Formula  Symmetry  Method  Shear modulus [GPa]  Young's modulus [GPa]  expt.
trigonal ordered Mg0.125Zn0.875O  No. 156  r²SCAN  43  117  -
Fe2Ni3  P4/mmm  r²SCAN  95  246  -
tetragonal Sc4Ag3Zn  No. 123  r²SCAN  40  103  -
tetragonal TiRh18Zn10B8  No. 127  r²SCAN  86  227  -
orthorhombic Nd3Cu4Ge4  No. 71  GGA-PBEsol  64  159  -
BaMn8O16  P2/c  r²SCAN+U  53  140  -
PdV47N24  Cm  r²SCAN  145  372  -
trigonal AlGeO3  No. 162  GGA-PBEsol  71  181  -
rhombohedral Sb4S3  No. 166  r²SCAN+D4  18  45  -
monoclinic CuSn3Ge8Te12  No. 8  r²SCAN+rVV10  19  48  -
cubic Mn6Ni16Si7  No. 225  r²SCAN  93  238  Young's modulus 220 GPa (polycrystal, Berkovich nanoindentation)
ilmenite-type TiSnO3  No. 148  r²SCAN+rVV10  30  73  -
monoclinic SnTaO3  No. 5  r²SCAN  37  95  -
Zr16NiAs15  Im-3m  r²SCAN  70  176  -
corundum-type In2S3  -  r²SCAN+rVV10  28  76  -
Ti5Si3  P63/mcm  GGA-PBEsol  100  245  shear modulus 96 GPa (single crystal, Hill average of elastic constants measured by resonance), Young's modulus 225 GPa (Mn5Si3 type)